First-principles data

formula	space group	case	method	remark	result	expt.
cadmium cyanamide (CdCN2)	#166	-	DFT-HSE06	-	length of lattice vector a 3.578 Å; lattice parameter c 14.53 Å; theoretical density 4.715 g/cm3; nearest-neighbor distance averaged over all atoms 1.516 Å; minimum first-shell distance around N 1.226 Å; maximum first-shell bond length around nitrogen 1.226 Å	a = 3.532, c = 14.555 Å (diffraction)
Ni5BiTe2	I4/mmm	-	rVV10	-	computed energy gap 0.0 eV	-
KRb2InCl6	#148	-	DFT-PBEsol	-	ΔE_f -1.7 eV/atom	-
Ca2Ti2SnSiO10	#5	under biaxial strain of +2.25% in the (010) plane	HSE06+BSE	-	binding energy of the first direct exciton 0.901 eV; lowest bright exciton energy 3.584 eV; index of refraction at 589 nm (excitons included) 2.209	-
magnesium sulfide (MgS)	#136	under biaxial strain of -2% in the (110) plane	DFT-PBEsol	-	strain energy E_s 5.501 meV/atom; avg. in-plane stress (+ = tension) -1.887 GPa	-
Au2ZnSiS4	I-4	-	PBEsol+D3(BJ)	-	volume 20 Å3/atom	-
vacancy-ordered double perovskite rubidium hexabromotellurate	-	-	HSE06@PBE	-	computed E_g (direct) 2.875 eV	-
Sr2CaLaIr	P4/mmm	-	PET-MAD-S 1.6 (machine-learned potential)	-	lowest optical phonon frequency at Γ (imaginary shown as negative) 37.55 cm^-1	-
Sr2AlAu	#38	-	PET-OMat-S (machine-learned potential)	-	ΔE_f -0.5 eV/atom	-
BaVO2H	#123	-	SOGGA	-	lowest optical phonon frequency at Γ (imaginary shown as negative) 167.5 cm^-1	-
TiWO5	#38	-	DFT-HSE06	-	volume 13 Å3/atom	-
MgBeZn2Te4	#160	under biaxial strain of -0.8% in the (10-10) plane	TASK	-	computed E_g (direct) 3.002 eV	-
La2SSeH2	P-3m1	-	DFT-PBEsol	-	directionally averaged hole effective mass (harmonic mean) 0.856 m₀; Voigt–Reuss–Hill shear modulus 55.32 GPa; Hill Young's modulus E_H 135.7 GPa; elastic constant C11 164.9 GPa; elastic constant C12 47.09 GPa	-
MgCdSTe	#156	-0.5% uniaxial deformation along [0001]	DFT-r2SCAN	without LO-TO splitting	highest optical phonon frequency at Γ 347 cm^-1	-
NiPt2Co	#123	-	vdW-DF2	-	net magnetic moment μ 0.9 μB/atom	-
Cs3NaAu4	#221	-	DFT-HSE06	-	computed E_g (direct) 1.378 eV	-
LaHg3Al	I4mm	+0.5% biaxial strain in the (001) plane	DFT-r2SCAN	-	volume 24 Å3/atom	-
ZrSn2S2Se4	C2/m	-	PET-OMAD-S+D3(BJ) (machine-learned potential)	-	lowest optical phonon frequency at Γ (imaginary shown as negative) 48.82 cm^-1	-
CsPdBr3	#12	under biaxial strain of +3% in the (100) plane	DFT-PBEsol	-	strain energy E_s 2.071 meV/atom; avg. in-plane stress (+ = tension) 0.287 GPa	-
Hf2TiTe6	P-3m1	+2% biaxial strain in the (0001) plane	r2SCAN+D3(BJ)	-	length of lattice vector a 3.987 Å; lattice parameter c 19.77 Å; theoretical density 7.143 g/cm3; nearest-neighbor distance averaged over all atoms 2.858 Å; minimum first-shell distance around Te 2.807 Å; maximum first-shell bond length around tellurium 2.884 Å	-
InAl3SbAs3	#156	-	DFT (LDA)	-	volume 25 Å3/atom	-
Mg7Se6Te	#160	-	DFT-HSE06	-	electron band mass 0.21 m₀	-
YScAu2Ge2	#156	+1.6% biaxial strain in (0001), no Poisson relaxation	DFT-r2SCAN	-	lowest optical phonon frequency at Γ (imaginary shown as negative) 64.77 cm^-1	-
Ca2TiGeO6	#225	-	DFT-PBEsol	-	volume 11 Å3/atom	-
Zr2InMg	#123	-	DFT-PBEsol	-	computed energy gap 0.0 eV	-
diniobium carbide (Nb2C)	#58	-	DFT-r2SCAN	-	electron-phonon mass enhancement parameter λ 0.299; electronic mean free path ℓ at 300 K 8.055 nm	-
lithium zinc iodide (Li2ZnI4)	#65	-	DFT-PBEsol	-	lowest optical phonon frequency at Γ (imaginary shown as negative) 38.29 cm^-1; average high-frequency dielectric constant 4.936; mean long-wavelength refractive index 2.222	-
TiV3C4	#25	-	DFT-PBEsol	-	bulk modulus 210 GPa	-
Ni5Au	#123	-	DFT (LDA)	-	ΔE_f 0.1 eV/atom	-
Mn3Ni2	#71	-	PET-OMat-S (machine-learned potential)	-	bulk modulus 160 GPa	-
CoPt2Cu	#123	-	WC	doubtful: it includes the strain energy of another functional's geometry	ΔE_f -0.1 eV/atom	-
KCuCl2	#166	under biaxial strain of +1% in the (0001) plane	B1WC	-	computed energy gap 4.8 eV	-